Simulation summary

hexagonal lead sulfide [P63/mmc, no. 194]
functional: r²SCAN+rVV10
theoretical least direct gap: 0.16 eV
experimental value: PbS (rocksalt, Fm-3m): smallest direct gap = 0.41 eV (300 K)

rhombohedral Li2Zn3P2H2 [R-3m, no. 166]
functional: DFT (r2SCAN)
theoretical least direct gap: 1.87 eV

BaGe2P2 [P42mc]
functional: hybrid DFT (HSE06)
theoretical least direct gap: 1.35 eV
theoretical band gap with spin-orbit coupling: 1.25 eV

cubic Ba2MgMoO6 [Fm-3m, no. 225]
functional: hybrid DFT (HSE06)
theoretical least direct gap: 3.50 eV
experimental value: band gap = 2.7 eV (powder, diffuse reflectance)

orthorhombic Sc2ZrO4F2 [Pbca, no. 61]
functional: hybrid DFT (HSE06)
theoretical least direct gap: 5.22 eV

triclinic LiLu(NO3)3Cl [P1, no. 1]
functional: hybrid DFT (HSE06)
theoretical least direct gap: 5.60 eV
density: 2.71 g/cm³
energy above competing phases: 15 meV/atom

triclinic NiTiSiO5 [P-1, no. 2]
functional: r²SCAN+U
theoretical least direct gap: 2.73 eV

triclinic HfSbPS6 [P-1, no. 2]
functional: r²SCAN+rVV10
theoretical least direct gap: 1.88 eV